First-principles data

ZnTlAlSe3Te (#1) | HSE06 | longest distance from Se to its first shell of neighbours 2.690 Å
NaAuZn2Sn (#107), in the SrAuZn2Sn lattice | SevenNet-l3i5 (machine-learned potential) | lowest optical phonon at the zone centre (negative if imaginary) -27.03 cm⁻¹
Pt8AgAu (P2/m) | GGA-PBEsol | mean distance from Ag to its 12 nearest neighbours 2.808 Å | mean distance from Au to its 12 nearest neighbours 2.807 Å
HfPd2Al (#194) | PET-OMAD-S (machine-learned potential) | elastic Debye temperature 302.7 K [experiment: HfPd2Al (cubic Heusler, Fm-3m): Debye temperature = 177 K (calorimetric, heat capacity)]
Li7TaO6 (#146), -2.4% isotropic strain within the (0001) plane | HSE06 | calculated band gap 5.73 eV
wurtzite GaAs, under +2.25% shear between [0001] and [11-20] | bond-order (force field) (remark: without LO-TO splitting) | top optical phonon 309 cm⁻¹ [experiment: GaAs (P63mc): highest zone-centre phonon = 267 cm⁻¹ (nanostructure, Raman scattering at room temperature)]
MoW2 (#67) | GGA-PBEsol | volume 15.6 Å³ per atom
CsBrCl2 (#166) | r²SCAN | lowest optical phonon at the zone centre (negative if imaginary) 58.27 cm⁻¹ | mean electronic relative permittivity 3.159 | long-wavelength refractive index (mean over directions) 1.778 | birefringence (extraordinary less ordinary index) 0.549
Ba2HFI2 (#115), uniaxial [110] strain of -0.8% | HSE06 | calculated band gap 4.43 eV
La3BiSe3 (#12) | HSE06 | lowest optical phonon at the zone centre (negative if imaginary) 28.35 cm⁻¹
LiCu2Ge (#225) | WC | density of states within about 0.2 eV of the Fermi level 0.233 states/eV per atom | mean Fermi velocity 10.75 10⁵ m/s
Mo3GeSi2 (#123) | GGA-PBEsol (remark: without LO-TO splitting) | top optical phonon 284 cm⁻¹